Computed values

compound  space group  system  method  remark  result  observed
CdCN2  R-3m  +0.75% uniaxial strain along [1-100]  r2SCAN  -  calculated energy band gap 2.73 eV  -
nickel tungsten oxide  P2/c  -  r²SCAN+rVV10  not the ground state  cell volume per atom 10.5 Å^3/atom  volume 10.65 Å³/atom (diffraction)
Ag$_2$Au  I4/mmm  -  HSE06  -  electronic DOS in a window of about ±0.2 eV centered on the Fermi energy 0.199 states/eV per atom; average v$_F$ 14.33 10⁵ m/s  -
InGa$_5$As$_3$Sb$_3$  P3m1  ε$_{biax}$ = +0.8% in the (0001) plane  r2SCAN  -  lowest Γ-point phonon frequency excluding acoustic modes (imaginary reported as negative) 32.10 1/cm  -
CsK$_2$Ag$_3$Sb$_2$  R-3m  -  r²SCAN+D3(BJ)-ATM  -  direction-averaged optical dielectric constant 7.423; direction-averaged n(0) 2.724  -
CaIrO3-type magnesium metagermanate  -  ε$_{biax}$ = -0.5% in the (100) plane  CHGNet 0.3.0 (machine-learned potential)  -  cell volume per atom 9.4 Å^3/atom  unstrained MgGeO3 (C2/c): volume 10.88 Å³/atom (293 K, diffraction)
α-zinc pyrovanadate  -  uniaxial strain ∥ [001]: -1.5%  LDA  -  calculated energy band gap 2.37 eV  -
nickel monoboride  I4$_1$/amd  -  TM  -  electronic DOS in a window of about ±0.2 eV centered on the Fermi energy 0.561 states/eV per atom; total energy with respect to the Cmcm structure 16.51 meV atom⁻¹  -
Pt$_3$SSe$_2$Te$_3$  P3m1  uniaxial strain ∥ [1-100]: +3%  HSE06+D3(BJ)  -  E$_{strain}$ 8.464 meV atom⁻¹; axial stress under uniaxial loading (tensile positive) 4.448 GPa  -
L12 Pd$_3$Sn  -  ε$_{biax}$ = +1% in the (110) plane  rSCAN  -  cell volume per atom 16.1 Å^3/atom  unstrained Pd3Sn (Pm-3m): volume 15.61 Å³/atom (diffraction)
Ti5Ni3  P4/mmm  -  r²SCAN+rVV10  -  electronic DOS in a window of about ±0.2 eV centered on the Fermi energy 0.960 states/eV per atom  -
zinc orthosilicate  P-3m1  -  SOGGA  -  reciprocal of the direction-averaged inverse hole effective mass 1.277 m_e; Voigt–Reuss–Hill shear modulus 38.39 GPa; modulus of elasticity (Hill average) 105.6 GPa; stiffness matrix element C11 164.3 GPa; stiffness matrix element C12 123.2 GPa  -